Calculated properties

| formula | symmetry | theory | average volume per atom [Å3/atom] | experiment |
|---|---|---|---|---|
| CaIrGaSn | Amm2 | DFT-r2SCAN | 20.8 | - |
| orthorhombic intermetallic NiPtZn | Amm2 | DFT-r2SCAN | 13.0 | - |
| tetragonal intermetallic LaCuAuSn₂ | P4/nmm | DFT-r2SCAN | 22.8 | - |
| monoclinic Sb(SO₄)(OH)·H₂O | P2₁/c | r²SCAN+rVV10 | 10.6 | - |
| orthorhombic Y(CO₃)(OH) | P2₁2₁2₁ | DFT-r2SCAN | 10.2 | - |
| hexagonal intermetallic Zr₆MnAu₂ | P-62m | DFT-r2SCAN | 20.5 | - |
| CsGdS2 | P63/mmc | r²SCAN+rVV10 | 29.2 | volume = 29.35 Å³/atom (293 K, diffraction) |
| tetragonal YPt₅As (yttrium platinum arsenide) | P4/mmm | DFT-r2SCAN | 17.0 | - |
| cubic Cs₂TcBr₆ (cesium technetium bromide) | Fm-3m | r²SCAN+rVV10 | 33.3 | - |
| rhombohedral ZnCaAsI | R-3m | r²SCAN+rVV10 | 27.1 | - |
| rhombohedral intermetallic Y₄Rh₉Ga₅ | R-3m | DFT-r2SCAN | 17.1 | - |
| tetragonal La₅PdSe₈ (lanthanum palladium selenide) | I-4 | r²SCAN+rVV10 | 26.0 | - |
| hexagonal K₃CmSi₂O₇ | P6₃/mmc | DFT-r2SCAN | 16.4 | - |
| orthorhombic La₂MnScS₅ (lanthanum manganese scandium sulfide) | Cmc2₁ | DFT-r2SCAN | 21.7 | - |
| rhombohedral intermetallic Mg₄AgZn₂ | R-3m | DFT-r2SCAN | 19.4 | - |
| orthorhombic YMnC₂ (yttrium manganese carbide) | Amm2 | DFT-r2SCAN | 12.8 | - |